compound  space group  system  measured  method  remark  result
HfTi$_3$Ta$_4$Cr$_4$  P2/m  -  -  r²SCAN  -  near-Fermi-level density of states (DOS, window half-width ≈ 0.4 eV) 0.936 states/eV per atom; energy relative to the composition-weighted average of TiTaCr and HfTaCr in their Imma forms 5.960 meV per atom
HfTaC$_2$  P3m1  Hf-site Nb (site 1 of 3), on 1 of 9 sublattice sites  -  r²SCAN  -  a-axis lattice constant 3.206 Å; cell length c 15.73 Å; ⟨d$_{NN}$⟩ (dopant site, 6-fold coordination) 2.270 Å; relative variation of the volume per atom -0.587 %
BaPbSn2O6  Pmm2  neutral Ba interstitial, 40-atom cell  -  DFT-LDA  -  calculated max. energy gap near E$_F$ 0.591 eV; calculated energy separation between the highest filled and lowest empty states 0.000 eV
AgCu$_2$GaS$_4$  I-42m  S-site P, on 1 of 16 sublattice sites  -  SOGGA11  doubtful: it includes the strain energy of another functional's geometry  substitutional energy 0.78 eV
Ge$_3$Si$_2$C  P3m1  neutral Si-on-Ge antisite defect (next to 1 C), 54-atom supercell, referenced to the pure elements  -  DFT-LDA  doubtful: it includes the strain energy of another functional's geometry  formation energy E$_f$ -0.39 eV
RbGeH$_3$  P2$_1$/m  -  -  HSE  -  average nearest-neighbor distance around Rb (CN = 9) 3.056 Å
PbSnO$_3$(11-20) surface  R-3  5.5 Å thick layer  bulk PbSnO3 (Fd-3m): band gap = 2.8 eV (powder, UV-vis diffuse reflectance)  HSE  -  calculated smallest valence-to-conduction band gap at the same k-point 4.122 eV
H$_2$InAsO$_5$  P-1  As-site Sn, on 1 of 4 sublattice sites  -  HSE  -  a-axis lattice constant 5.631 Å; lattice parameter b 5.751 Å; cell length c 6.937 Å; ⟨d$_{NN}$⟩ (dopant site, 4-fold coordination) 1.945 Å; relative variation of the volume per atom 3.061 %
Fe$_6$Co  -  (11-20)-oriented film, thickness ≈ 10 Å, indexed as {321} in the underlying cubic cell, Al substituted for the outermost Fe  -  DFT-LDA  -  vacuum work function 4.43 eV
Ti8ZnSb2  C2/m  (001) surface, 6.4 Å film  -  MACE-MPA-0 (machine-learned potential)  -  surface energy 1.22 J m-2
InP(100) surface  P4$_2$/mnm  7.2 Å thick layer  InP (F-43m): ionisation energy = 5.65 eV ((100) face, cleaned and annealed surface, UV photoemission)  r2SCAN+D3(BJ)-ATM  -  VBM depth below vacuum 5.44 eV
Ba$_2$Ga$_7$Sn  P-4m2  neutral Ga self-interstitial, 30 atoms per supercell  -  r²SCAN  -  near-Fermi-level density of states (DOS, window half-width ≈ 0.4 eV) 0.268 states/eV per atom
AlB$_3$As$_4$  R3m  As-site Si (site 4 of 4), on 1 of 16 sublattice sites  -  r²SCAN  -  substitutional energy 0.42 eV
Sr2Pt2Pd2P3  I-4m2  (100) surface, 6.3 Å film  -  HSE  -  near-Fermi-level density of states (DOS, window half-width ≈ 0.2 eV) 0.398 states/eV per atom
NbNiB  P-62m  -  -  SOGGA  doubtful: the average over energy may be far from the value at the Fermi level itself, and can even change the other way  near-Fermi-level density of states (DOS, window half-width ≈ 0.4 eV) 0.587 states/eV per atom
LuFe$_2$  P6$_3$/mmc  neutral Lu vacancy, 36 atoms per supercell  -  r²SCAN  -  near-Fermi-level density of states (DOS, window half-width ≈ 0.4 eV) 0.813 states/eV per atom; spin polarization around the Fermi energy -48.94 %; total spin magnetic moment of the cell 46.03 Bohr magnetons; maximum atom-resolved spin moment 2.351 Bohr magnetons
CoCu$_2$(110) surface  P2/m  8.5 Å thick layer  -  HSE  doubtful: the cells may be in different spin or electronic states, so their differences needn't come from the stated change  near-Fermi-level density of states (DOS, window half-width ≈ 0.2 eV) 0.267 states/eV per atom; spin polarization around the Fermi energy -17.36 %; maximum atom-resolved spin moment 2.020 Bohr magnetons
RuBiSb  P21/c  (010) surface, 10.2 Å film  -  r²SCAN  -  average nearest-neighbor distance ⟨d$_{NN}$⟩ 2.623 Å; film thickness measured between the outermost atomic centers 8.995 Å; shortest interatomic distance 2.504 Å
sillimanite (Al$_2$SiO$_5$)  -  Si-site Zn, on 1 of 4 sublattice sites  undoped Al2SiO5 (Pnma): band gap = 9.1 eV (single crystal, XPS valence edge plus core-level electron energy loss onset)  HSE  -  calculated max. energy gap near E$_F$ 4.343 eV; calculated energy separation between the highest filled and lowest empty states 0.393 eV; total spin magnetic moment of the cell 2 Bohr magnetons; maximum atom-resolved spin moment 0.801 Bohr magnetons
CoNi$_2$Cu(100) surface  I4/mmm  3.5 Å thick layer  -  WC  doubtful: it includes the strain energy of another functional's geometry  surface energy 2.35 J m-2
LiNbO3-type MgTiO$_3$(11-20) surface  -  10.1 Å thick layer  -  HISS  doubtful: it includes the strain energy of another functional's geometry  surface energy 1.54 J m-2
CaY$_3$Ni$_8$  Cm  Ni-site Fe (site 3 of 4), on 1 of 24 sublattice sites  -  r²SCAN  -  a-axis lattice constant 8.678 Å; lattice parameter b 5.068 Å; cell length c 8.776 Å; ⟨d$_{NN}$⟩ (dopant site, 6-fold coordination) 2.489 Å; relative variation of the volume per atom 0.743 %
InAl7P4As4  Pm  neutral As-on-Al antisite (site 7 of 7), 32-atom cell, from the pure elements  -  WC  doubtful: it includes the strain energy of another functional's geometry  formation energy E$_f$ 2.32 eV
Zr$_4$WGe$_3$  I4/mcm  -  -  r²SCAN  -  near-Fermi-level density of states (DOS, window half-width ≈ 0.4 eV) 0.528 states/eV per atom; modulus of rigidity (Hill average) 78.68 GPa; Hill-averaged Young's modulus 201.5 GPa; elastic stiffness c11 288.1 GPa; elastic stiffness c12 112.4 GPa; elastic stiffness c13 71.44 GPa